Computed values

r²SCAN0 run on monoclinic CuP2 in P21/c finished: lattice constant a = 5.783 Å, lattice constant b = 4.795 Å, lattice constant c = 7.515 Å, cell angle β = 112.47 degrees; vs experiment: a = 5.8, b = 4.806, c = 7.526 Å (X-ray diffraction, on the paper's own axes)